First-principles data

Mg-Zr-Ti-Bi compound MgZr₂TiBi₂ in No. 71, (100) facet, 8.3 Å slab by DFT-PBE => near-Fermi-level density of states (DOS, window half-width ≈ 0.2 eV) 0.928 states/eV per atom
Mn-Fe-Ni compound MnFeNi₂ in No. 47, (110) facet, 8.3 Å slab by optB88-vdW (remark: doubtful: it includes the strain energy of another functional's geometry) => surface energy γ 2.3 J m⁻²
mercury zinc telluride Hg₄ZnTe₅ in No. 8 by DFT-PBEsol => unit cell dimension a 7.873 Å, length of lattice vector b 4.546 Å, unit cell dimension c 18.76 Å
Sn2S3Te in Ima2, N substituting for S (site 1 of 2), 1 in 12 by PBE+D3 => computed highest occupied to lowest unoccupied eigenvalue gap 0.000 eV
indium aluminum arsenide In₂AlAs₃ in No. 8 by PET-MAD-S 1.6+D3(BJ) (machine-learned potential) => maximum zone-centre phonon frequency ω_max of the modelled cell 347.8 1/cm
Y₂CN₃Br in No. 65, nitrogen-site sulfur (S_{N}) (next to 4 Y), 1 of 12 replaced by DFT-PBEsol (remark: doubtful: it includes the strain energy of another functional's geometry) => ΔE_sub 1.9 eV
calcium molybdenum oxide CaMoO₄, thin (001)-oriented layer, roughly 8 Å in thickness, outermost O sites occupied by Se by DFT-PBEsol => conduction band minimum below the vacuum level 4.8 eV
SnCdSSe in No. 160, two-dimensional (2D) nanosheet, 3 ML by rVV10 (remark: doubtful) => conduction band minimum below the vacuum level 4.5 eV
(010) monoclinic ZrO₂ surface, 10.5 Å slab by DFT-PBE => computed minimum vertical band gap 1.989 eV [measured: bulk ZrO2 (monoclinic, P21/c): smallest direct gap 5.3 eV (electron energy loss spectroscopy)]
titanium niobium boride TiNbB₂ in No. 31, (100) facet, 9.3 Å slab by DFT-PBE => near-Fermi-level density of states (DOS, window half-width ≈ 0.2 eV) 0.539 states/eV per atom
In4AsP3 in P-43m by DFT-PBE => computed band gap 0.2 eV
sodium lithium rhodium oxide Na₂LiRh₃O₆ in No. 12 by DFT-HSE06 (remark: doubtful: it includes the strain energy of another functional's geometry) => energy of mixing ΔE_mix (reference states: NaRhO₂ and LiRhO₂, both in space group R3̄m) 14.93 meV per atom